Calculated properties

| crystal | symmetry | case | functional | remark | result | experiment |
|---|---|---|---|---|---|---|
| Pb4Hf3TeO13 | R3m | (11-20) surface | r2SCAN | - | surface energy 1.18 J m⁻² | - |
| AgHg2GaSe4 | I-42m | (001) surface | r²SCAN+rVV10 | - | surface energy 0.25 J m⁻² | - |
| CaCoSi2 | P21/m | - | PBEsol+DMFT at 600 K with a fixed double counting, paramagnetic | - | paramagnetic DMFT band gap 0.0 eV; m*/m_band (DMFT) 1.15; Sommerfeld coefficient γ per formula unit from DMFT 3.6 mJ/(mol K²); highest DMFT-calculated instantaneous local moment along the quantization axis 1.33 μB; maximum persistent local magnetic moment along one axis in the paramagnetic state (DMFT) 0.08 μB | - |
| RuY₃ | Pnma, No. 62 | - | r2SCAN | - | magnetization M 0.00 μB/atom | - |
| Fe5Ga | Cmmm | - | r2SCAN | - | ΔE_f -0.07 eV/atom | - |
| BaCaMgP2 | P3m1 | - | diffusion Monte Carlo on cohesion (with LDA's fixed nodes) | - | cohesive energy E_coh from diffusion quantum Monte Carlo 3.576 eV/atom | - |
| AlFeSi | Fddd, No. 70 | - | r2SCAN | - | magnetization M 0.47 μB/atom | - |
| N₃NaSi₂ | Cmc2₁, No. 36 | - | r2SCAN | - | density ρ 3.18 g/cm^3; energy relative to competing phases -132 meV atom⁻¹; cohesive energy per atom 5.35 eV/atom | - |
| Cu3SiO4 | I-42m | - | r²SCAN+U | - | magnetization M 0.00 μB/atom | - |
| chalcopyrite Sb₂SiZn | - | - | HSE06+D3 | - | calculated VBM–CBM gap 1.19 eV | - |
| BeCaO₂ | P3₁21, No. 152 | - | r2SCAN | - | K_0 144 GPa | - |
| GeO₅SrZr | C2/c, No. 15 | - | r²SCAN+rVV10 | - | K_0 110 GPa | - |
| HfMoO₄ | P2/c, No. 13 | - | r²SCAN0 | - | calculated VBM–CBM gap 2.98 eV | - |
| La₂Rh₂Sn | C2/c, No. 15 | - | r2SCAN | - | magnetization M 0.00 μB/atom | - |
| Ba₁₃Nb₁₄O₄₂ (11̄0) surface | P1̄, No. 2 | - | r2SCAN | - | surface energy 1.27 J m⁻² | - |
| HfMoN₂ | P4/mmm, No. 123 | - | r2SCAN | - | ΔE_f -1.06 eV/atom | - |
| La₁₂Ni₆Te (110) surface | Im3̄, No. 204 | nonmagnetic calculation | r2SCAN | - | surface energy 0.71 J m⁻² | - |
| MoP | P-6m2 | - | r2SCAN | - | mean atomic volume 14.4 Å³/atom | volume = 14.35 Å³/atom (diffraction) |
| AuI₄In | P2₁/m, No. 11 | - | HSE06 | - | calculated E_g (direct) 2.90 eV; calculated band gap with SOC 2.47 eV | - |
| Ba₄Fe₄O₁₁ | P1, No. 1 | - | a test of r²SCAN's magnetic order (no splitting calculated) | not an altermagnet | HSE06-calculated average altermagnetic (AM) splitting of opposite-spin bands 0.000 eV | - |
| Al₂O₅Sn | Cmcm, No. 63 | - | r2SCAN | - | K_0 187 GPa | - |
| perovskite BaS₃U | - | - | r2SCAN | - | ΔE_f -2.13 eV/atom | - |
| Cu₂O₈Sr₅ | I4/mmm, No. 139 | - | r2SCAN | - | mean atomic volume 14.1 Å³/atom | - |
| AsCaLi (102) surface | Pnma, No. 62 | - | r²SCAN+rVV10 | - | surface energy 0.96 J m⁻² | - |